Computed values

Formula, Symmetry, System, Functional, Remark, Result, expt.
NiSi2 (nickel disilicide), Cmce, -, PET-OMat-S (machine-learned potential), -, volume 12.9 Å³ per atom, NiSi2 (Fm-3m): volume 13.17 Å³/atom (diffraction)
La2Pd4PtAu3Ag2, Pm, -, PET-MAD-S 1.6 (machine-learned potential), -, shear modulus (Hill average) 33.34 GPa; Young's modulus (Hill average) 90.42 GPa; highest zone-centre vibration of the computed cell 229.7 cm⁻¹; energy of mixing from LaPd2Pt2Ag and LaPd2Au2Ag in the Imm2 structure -2.481 meV/atom; Poisson's ratio (Hill average) 0.356; longitudinal speed of sound in a polycrystal 3.498 km/s, -
Mn3GaN, Pm-3m, -, BEEF-vdW, -, formation energy -0.26 eV per atom, -
Ti2MoC2Si, P3m1, -, PET-MAD-S 1.6 (machine-learned potential), -, bulk modulus 185 GPa, -
YScCu2Ga2, P-3m1, at a pressure of 9 GPa, LDA, -, density of states within about 0.2 eV of the Fermi level 0.519 states/eV per atom, -
FeIr3, P4/mmm, -, MACE-MPA-0 (machine-learned potential), -, volume 14.0 Å³ per atom, -
ScZrN2, P4/mmm, under uniaxial strain of -0.5% in the [110] direction, optPBE-vdW, -, lowest optical phonon at the zone centre (negative if imaginary) 235.7 cm⁻¹, -
CuCNO, P63mc, -, MACE-MPA-0 (machine-learned potential), -, volume 13.5 Å³ per atom, -
Ru2NiAl3, P-3m1, "+4.5% (0001) biaxial strain, out-of-plane dimension fixed", vdW-DF3-opt2, -, calculated band gap 0.00 eV, -
Cs2K3NaH4Br2, Amm2, -, DSH, -, calculated smallest direct gap 5.476 eV, -
B2NAs, P-4m2, -1.6% uniaxial strain along [001], CAM-B3LYP, -, calculated smallest direct gap 3.838 eV, -
La2Ag3In, Cm, -, r2SCAN+D3(BJ), -, formation energy -0.39 eV per atom, -
BaTaNbO6, Cm, under uniaxial strain of +1.5% in the [001] direction, PBEsol, -, volume 15.6 Å³ per atom, -
Zr2CoNi, P2_1/m, at a pressure of 8 GPa, PBEsol, without LO-TO splitting, highest zone-center phonon frequency 247 cm⁻¹, -
GaAl2P3, I-4m2, "biaxial ε∥ = -1%, (001) plane", MS-B86bl, -, "energy relative to the unstrained cell 1.703 meV/atom; mean in-plane stress, positive in tension -1.286 GPa", -
Mg4Bi2O, I4/mmm, -, r2SCAN, doubtful: the gap is so narrow that the bands may be inverted, hole mass (harmonic mean over directions) 0.278 m_e, -
AuBiAs, P3m1, -, rMS-RPBEl, -, volume 23.5 Å³ per atom, -
YSF, Pnma, -, PBEsol, without LO-TO splitting, highest zone-center phonon frequency 444 cm⁻¹, -
Zr3Ag2AuAl3, P-62m, -, PET-MAD-S 1.6 (machine-learned potential), -, elastic constant C44 75.20 GPa; Poisson's ratio (Hill average) 0.332; longitudinal speed of sound in a polycrystal 4.703 km/s; transverse speed of sound in a polycrystal 2.358 km/s; elastic Debye temperature 297.4 K, -
K3RbAu2P2, Pm, -, r2SCAN, doubtful, static dielectric constant 12.1, -
Zn3In2O6, R3m, -, HSE06, -, lattice constant a 3.407 Å; lattice constant c 41.90 Å; density 6.170 g/cm³; mean distance to the nearest neighbour 2.002 Å; shortest distance from In to its first shell of neighbours 1.968 Å; longest distance from In to its first shell of neighbours 2.224 Å, -
Sc2SiGeS6, R3, -, MACE-MPA-0+D3(BJ) (machine-learned potential), -, bulk modulus 39 GPa, -
WCo, P4/mmm, -, r2SCAN, -, formation energy 0.18 eV per atom, -
In2Ga3AlP6, P-4m2, -, PBEsol, doubtful, mean electronic relative permittivity 10.52; mean lattice thermal conductivity at 300 K 31.43 W/(m K); lattice thermal conductivity across the c axis at 300 K 36.26 W/(m K); lattice thermal conductivity along the c axis at 300 K 21.77 W/(m K); mean lattice thermal conductivity at 300 K with a single isotope of each element 32.16 W/(m K); long-wavelength refractive index (mean over directions) 3.244, -